{"formula": "MoSeTe", "sg": "P-3m1", "case": "S_Se, 1 of 8 replaced", "xc": "PBE+D3(BJ)", "substitution energy E_sub [eV]": -0.39}
{"formula": "(010)-oriented Ge2STe surface", "sg": "Cm", "case": "film 6.0 angstroms in thickness", "xc": "HSE06@PBE", "electron affinity [eV]": 4.04}
{"formula": "MgSnAs2", "sg": "R3m", "case": "Ge_As (next to 3 Mg and 1 Sn), 1 of 14 replaced", "xc": "PBEsol", "substitution energy E_sub [eV]": 1.71}
{"formula": "Ge2SiC3", "sg": "Cm", "xc": "MACE-MPA-0 (machine-learned potential)", "cell volume per atom [Å³ per atom]": 12.1}
{"formula": "(110)-oriented zinc-blende MgSe surface", "case": "film 12.6 angstroms in thickness", "xc": "HSE06@PBE", "calculated Eg (direct) [eV]": 3.691, "experiment": "bulk MgSe (zinc blende, F-43m): band gap = 4.05 eV (300 K)"}
{"formula": "YSc2AlN4", "sg": "P2/m", "xc": "PBEsol", "unit cell dimension a [Å]": 5.505, "lattice parameter b [Å]": 3.180, "c [Å]": 5.544}
{"formula": "MoVS4", "sg": "Pmma", "case": "sheet, 3 layers", "xc": "r²SCAN", "E_vac − EF [eV]": 6.13}
{"formula": "(11-20)-oriented Ga5PAs2Sb2 surface", "sg": "R3m", "case": "film 4.1 angstroms in thickness", "xc": "PBEsol", "γ_surf [J m⁻²]": 0.48}
{"formula": "MoSi2-type Cr2Al", "case": "Si_Al, 1 of 9 replaced", "xc": "PBE", "unit cell dimension a [Å]": 2.953, "c [Å]": 8.579, "average nearest-neighbor distance at the 14-coordinate dopant site [Å]": 2.707, "lattice volume change on a per-atom basis [%]": -1.079}
{"formula": "γ-TiAl", "sg": "P4/mmm", "xc": "r²SCAN", "formation enthalpy [eV atom⁻¹]": -0.45, "experiment": "formation enthalpy = -72.7 kJ/mol"}
{"formula": "Ga2Al3As5", "sg": "Imm2", "xc": "PBE0@PBE", "calculated E_gap [eV]": 2.38}
{"formula": "(110)-oriented c-BP surface", "case": "film 6.4 angstroms in thickness", "xc": "PBE", "electron affinity [eV]": 5.14}
{"formula": "NaBiTi2O6", "sg": "R3", "xc": "HSEsol", "calculated largest eigenvalue gap in the neighborhood of the Fermi level [eV]": 3.994, "calculated energy gap between occupied and unoccupied states [eV]": 3.994, "experiment": "Na0.5Bi0.5TiO3 (alloy, R3c): optical gap = 3.03 eV (ceramic, UV-visible)"}
{"formula": "Nb3Sn", "case": "(111)-oriented film, roughly 7 Å in thickness, outermost Sn sites occupied by Ga", "xc": "PBE", "average DOS within approximately ±0.2 eV of the Fermi level [states/eV per atom]": 1.312}
{"formula": "SrCaH4", "case": "(010)-oriented film, ca. 14 Å thick, in the ordered crystal's own setting, outermost H sites occupied by Br", "xc": "SCAN", "calculated Eg (direct) [eV]": 3.816}
{"formula": "(100)-oriented IrPtGeSi surface", "sg": "Pmn2_1", "case": "film 5.4 angstroms in thickness", "xc": "PBEsol", "γ_surf [J m⁻²]": 1.89}